Simulation summary

Compound & Space group & Theory & Remark & Result & expt. \\
\hline
3R-CuCrO$_{2}$ & - & r2SCAN+U+rVV10 & - & largest atomic moment 2.42 μB; magnetisation 0.00 T; lead of parallel spins over the best other order -10.4 meV per magnetic atom & ordered moment = 2.8 μB (for Cr, give or take 0.2, the largest moment of an elliptical helix, at 5 K, by neutron diffraction, on a single crystal) \\
CeRuGe$_{5}$ & I4/mcm & DFT (r2SCAN) & - & largest atomic moment 0.83 μB; magnetisation 0.00 T; size of the spin polarisation at Fermi level 0.00 %; lead of parallel spins over the best other order -15 meV per magnetic atom & - \\
NaCl-type CeSb & - & DFT (r2SCAN) & the magnetic order is undecided & largest atomic moment 1.04 μB; magnetisation 0.00 T; size of the spin polarisation at Fermi level 0.00 %; lead of parallel spins over the best other order -3 meV per magnetic atom & ordered moment = 2.06 μB (NaCl structure, for Ce), saturation moment per atom = 1 μB (field-aligned paramagnetic phase above the 1/3 plateau, single crystal, SQUID magnetometry) \\
half-Heusler NbCoSb & F-43m & DFT (r2SCAN) & - & largest atomic moment 0.62 μB; magnetisation 0.22 T; size of the spin polarisation at Fermi level 92 %; lead of parallel spins over the best other order 21 meV per magnetic atom & - \\
AuCrO$_{4}$ & P$\bar{1}$ & r2SCAN+U & - & largest atomic moment 0.90 μB; magnetisation 0.00 T; lead of parallel spins over the best other order -5 meV per magnetic atom & - \\
Fe$_{2}$Co$_{3}$Si & Cmmm & DFT (r2SCAN) & - & largest atomic moment 3.11 μB; magnetisation 1.86 T; size of the spin polarisation at Fermi level 2 %; lead of parallel spins over the best other order 165 meV per magnetic atom & - \\
Mn$_{2}$CoIn & Imm2 & DFT (r2SCAN) & - & largest atomic moment 3.81 μB; magnetisation 0.00 T; size of the spin polarisation at Fermi level 0.00 %; lead of parallel spins over the best other order -73 meV per magnetic atom & Mn2CoIn (F-43m): saturation moment per atom = 0.475 μB (polycrystal, 5 K, SQUID) \\
VTcGa & P4/mmm & DFT (r2SCAN) & - & largest atomic moment 2.07 μB; magnetisation 0.00 T; size of the spin polarisation at Fermi level 0.00 %; lead of parallel spins over the best other order -129 meV per magnetic atom & - \\
PdO2 & P42/mnm & DFT (r2SCAN) & the magnetic order is undecided & largest atomic moment 0.05 μB; magnetisation 0.05 T; size of the spin polarisation at Fermi level 29 %; lead of parallel spins over the best other order 0.0 meV per magnetic atom & - \\
MnRu3 & P63/mmc & DFT (r2SCAN) & - & largest atomic moment 3.27 μB; magnetisation 0.25 T; size of the spin polarisation at Fermi level 4 %; lead of parallel spins over the best other order 168 meV per magnetic atom & - \\
BaRh$_{2}$Cu & R$\bar{3}$m & DFT (r2SCAN) & - & largest atomic moment 0.48 μB; magnetisation 0.00 T; size of the spin polarisation at Fermi level 0.00 %; lead of parallel spins over the best other order -13 meV per magnetic atom & - \\
Mn3FeAl4 & I4/mmm & DFT (r2SCAN) & the magnetic order is undecided & largest atomic moment 3.17 μB; magnetisation 0.00 T; size of the spin polarisation at Fermi level 0.00 %; lead of parallel spins over the best other order -44 meV per magnetic atom & - \\
NaGdCl$_{4}$ & P$\bar{1}$ & r2SCAN+rVV10 & the magnetic order is undecided & largest atomic moment 6.94 μB; magnetisation 0.00 T; lead of parallel spins over the best other order 0.0 meV per magnetic atom & - \\
SrAg$_{3}$F$_{6}$ & Cmmm & hybrid DFT (HSE06) & the magnetic order is undecided & largest atomic moment 0.57 μB; magnetisation 0.00 T; lead of parallel spins over the best other order 0.0 meV per magnetic atom & - \\
CoSeS & P2$_{1}$3 & DFT (r2SCAN) & - & largest atomic moment 1.08 μB; magnetisation 0.25 T; size of the spin polarisation at Fermi level 100 %; lead of parallel spins over the best other order 87 meV per magnetic atom & - \\
Zn$_{4}$MnS$_{5}$ & P3m1 & DFT (r2SCAN) & - & largest atomic moment 4.11 μB; magnetisation 0.00 T; lead of parallel spins over the best other order -136 meV per magnetic atom & - \\
Gd$_{3}$InO$_{6}$ & R$\bar{3}$ & DFT (r2SCAN) & - & largest atomic moment 6.85 μB; magnetisation 0.00 T; lead of parallel spins over the best other order -4 meV per magnetic atom & - \\
Sr2RhO4 & I4/mmm & DFT (r2SCAN) & the magnetic order is undecided & largest atomic moment 0.60 μB; magnetisation 0.14 T; size of the spin polarisation at Fermi level 91 %; lead of parallel spins over the best other order 0.0 meV per magnetic atom & - \\
MgFeO(BO$_{3}$) warwickite & - & r2SCAN+U & - & largest atomic moment 3.97 μB; magnetisation 0.00 T; lead of parallel spins over the best other order -19 meV per magnetic atom & - \\
Co$_{3}$Ni & P6$_{3}$/mmc & DFT (r2SCAN) & - & largest atomic moment 1.94 μB; magnetisation 1.67 T; size of the spin polarisation at Fermi level 48 %; lead of parallel spins over the best other order 122 meV per magnetic atom & - \\
Ti$_{2}$CuGa & P4/mmm & DFT (r2SCAN) & the magnetic order is undecided & largest atomic moment 0.71 μB; magnetisation 0.35 T; size of the spin polarisation at Fermi level 13 %; lead of parallel spins over the best other order 2 meV per magnetic atom & - \\
Ti$_{2}$TaSn & Fm$\bar{3}$m & DFT (r2SCAN) & - & largest atomic moment 0.64 μB; magnetisation 0.00 T; size of the spin polarisation at Fermi level 0.00 %; lead of parallel spins over the best other order -7 meV per magnetic atom & - \\
Li$_{8}$Fe$_{4}$O$_{11}$ & P1 & DFT (r2SCAN) & - & largest atomic moment 3.81 μB; magnetisation 0.00 T; lead of parallel spins over the best other order -47 meV per magnetic atom & - \\
LaNiO$_{2}$(O$_{2}$) & P$\bar{1}$ & DFT (r2SCAN) & - & largest atomic moment 0.77 μB; magnetisation 0.00 T; lead of parallel spins over the best other order -7 meV per magnetic atom & - \\